* PdNiSi4 (R-3m): PET-OMat-S (machine-learned potential) (remark: doubtful: it relaxed to a cell whose proportions differ from the given one's by over 8%) C44 27.84 GPa, Hill-averaged Poisson ratio 0.388, longitudinal wave velocity of the polycrystalline aggregate 5.816 km s⁻¹, S-wave velocity of the polycrystalline material 2.490 km s⁻¹, Debye temperature (elastic) 340.9 K
* In2PSb (R3m): SevenNet-l3i5 (machine-learned potential) C44 17.10 GPa, Hill-averaged Poisson ratio 0.309, Vickers hardness (empirical model) 2.854 GPa, longitudinal wave velocity of the polycrystalline aggregate 3.688 km s⁻¹, S-wave velocity of the polycrystalline material 1.940 km s⁻¹, Debye temperature (elastic) 204.3 K
* WZ InAs: GFN1-xTB (tight binding) C44 11.42 GPa, Hill-averaged Poisson ratio 0.372, Vickers hardness (empirical model) 2.233 GPa, longitudinal wave velocity of the polycrystalline aggregate 3.601 km s⁻¹, S-wave velocity of the polycrystalline material 1.624 km s⁻¹, Debye temperature (elastic) 179.4 K; vs measured: InAs (F-43m): Poisson's ratio = 0.28 (polycrystal), longitudinal speed of sound = 4.2 km/s, transverse speed of sound = 2.35 km/s; InAs (sphalerite, F-43m): Vickers hardness = 3.3 GPa; InAs (zincblende, F-43m): Debye temperature = 251 K (0 K, from elastic constants)
* hexagonal Mo3Ta2C5 (#187): SevenNet-l3i5 (machine-learned potential) C44 144.1 GPa
* rhombohedral Zn5MgO6 (#146): rigid-ion Morse (force field) C44 42.51 GPa, Hill-averaged Poisson ratio 0.381, longitudinal wave velocity of the polycrystalline aggregate 6.067 km s⁻¹, S-wave velocity of the polycrystalline material 2.660 km s⁻¹, Debye temperature (elastic) 393.9 K
* trigonal TiZrS2Se2 (#156): PBE+D3(BJ) C44 16.66 GPa, Hill-averaged Poisson ratio 0.211
* tetragonal ordered Cd0.5Hg0.5Te (#115): PET-MAD-S 1.6 (machine-learned potential) C44 14.54 GPa, Hill-averaged Poisson ratio 0.388, longitudinal wave velocity of the polycrystalline aggregate 2.756 km s⁻¹, S-wave velocity of the polycrystalline material 1.181 km s⁻¹, Debye temperature (elastic) 121.0 K
* hexagonal SnFeNa (#194): SevenNet-0 (machine-learned potential) (remark: not the ground state) C44 11.79 GPa, Hill-averaged Poisson ratio 0.305, longitudinal wave velocity of the polycrystalline aggregate 3.581 km s⁻¹, S-wave velocity of the polycrystalline material 1.898 km s⁻¹, Debye temperature (elastic) 232.0 K
* RuRhAl2 (P4/mmm): MACE-MPA-0 (machine-learned potential) C44 127.7 GPa, Hill-averaged Poisson ratio 0.230, longitudinal wave velocity of the polycrystalline aggregate 6.954 km s⁻¹, S-wave velocity of the polycrystalline material 4.116 km s⁻¹, Debye temperature (elastic) 569.7 K
* rhombohedral ordered Al0.8In0.2N (#166): MACE-MPA-0 (machine-learned potential) C44 139.4 GPa, Hill-averaged Poisson ratio 0.225, longitudinal wave velocity of the polycrystalline aggregate 9.055 km s⁻¹, S-wave velocity of the polycrystalline material 5.397 km s⁻¹, Debye temperature (elastic) 845.4 K
* hexagonal Pb2Mo (#180): PBE C44 40.35 GPa, Hill-averaged Poisson ratio 0.311, longitudinal wave velocity of the polycrystalline aggregate 3.352 km s⁻¹, S-wave velocity of the polycrystalline material 1.755 km s⁻¹, Debye temperature (elastic) 206.5 K
* wurtzite InSb (P63mc): PBE (remark: doubtful) C44 15.75 GPa, Hill-averaged Poisson ratio 0.291, Vickers hardness (empirical model) 2.779 GPa, longitudinal wave velocity of the polycrystalline aggregate 3.385 km s⁻¹, S-wave velocity of the polycrystalline material 1.839 km s⁻¹, Debye temperature (elastic) 184.8 K; vs measured: InSb (F-43m): Poisson's ratio = 0.298 (isotropic average of measured elastic constants), longitudinal speed of sound = 3.59 km/s (293 K), transverse speed of sound = 1.91 km/s (293 K); InSb (sphalerite, F-43m): Vickers hardness = 220 kgf/mm² (square pyramid, H50); InSb (zinc blende, F-43m): Debye temperature = 206 K (average value)
* rhombohedral ordered Ga0.5Al0.5P (#160): GFN1-xTB (tight binding) C44 34.01 GPa, Hill-averaged Poisson ratio 0.265, Vickers hardness (empirical model) 5.807 GPa, longitudinal wave velocity of the polycrystalline aggregate 6.324 km s⁻¹, S-wave velocity of the polycrystalline material 3.576 km s⁻¹, Debye temperature (elastic) 423.2 K
* cubic ordered AlSb0.25As0.75 (#215): TPSS C44 48.25 GPa, Hill-averaged Poisson ratio 0.258, Vickers hardness (empirical model) 5.651 GPa, longitudinal wave velocity of the polycrystalline aggregate 5.491 km s⁻¹, S-wave velocity of the polycrystalline material 3.138 km s⁻¹, Debye temperature (elastic) 355.9 K
* tetragonal Al2GaF9 (#123): SevenNet-l3i5 (machine-learned potential) C44 46.79 GPa, Hill-averaged Poisson ratio 0.257, longitudinal wave velocity of the polycrystalline aggregate 8.117 km s⁻¹, S-wave velocity of the polycrystalline material 4.641 km s⁻¹, Debye temperature (elastic) 658.8 K
* rhombohedral Zn3Cd4SeTe6 (#160): Stillinger-Weber (force field) C44 18.12 GPa
* tetragonal TiSiO4 (#82): PBEsol C44 32.97 GPa, Hill-averaged Poisson ratio 0.385, longitudinal wave velocity of the polycrystalline aggregate 8.508 km s⁻¹, S-wave velocity of the polycrystalline material 3.675 km s⁻¹, Debye temperature (elastic) 450.9 K
* trigonal Zn4Hg2Se3Te3 (#156): LDA (remark: doubtful) C44 15.95 GPa, Hill-averaged Poisson ratio 0.384, longitudinal wave velocity of the polycrystalline aggregate 3.580 km s⁻¹, S-wave velocity of the polycrystalline material 1.555 km s⁻¹, Debye temperature (elastic) 176.0 K
* trigonal AlGaIn2P4 (#156): PET-OMat-S (machine-learned potential) C44 32.41 GPa
* CeYCo6B4 (P6/mmm): PET-OMat-S (machine-learned potential) C44 119.2 GPa
* YGa3 (Pm-3m), on the lattice of YAl3: PBE C44 40.31 GPa, Hill-averaged Poisson ratio 0.265, longitudinal wave velocity of the polycrystalline aggregate 4.400 km s⁻¹, S-wave velocity of the polycrystalline material 2.489 km s⁻¹, Debye temperature (elastic) 307.1 K
* L12 Fe3Pt (#221): PBEsol C44 105.2 GPa, max. atomic spin moment ms 2.522 Bohr magnetons, Hill-averaged Poisson ratio 0.348, longitudinal wave velocity of the polycrystalline aggregate 4.671 km s⁻¹, S-wave velocity of the polycrystalline material 2.256 km s⁻¹, Debye temperature (elastic) 326.8 K; vs measured: ordered moment = 2.7 μB (for Fe)
* trigonal ZnCd2S3 (#156): Stillinger-Weber (force field) C44 34.83 GPa, Hill-averaged Poisson ratio 0.269, longitudinal wave velocity of the polycrystalline aggregate 5.225 km s⁻¹, S-wave velocity of the polycrystalline material 2.936 km s⁻¹, Debye temperature (elastic) 342.0 K
* CuCa2GaSe4 (I-42m): PBE C44 -0.05 GPa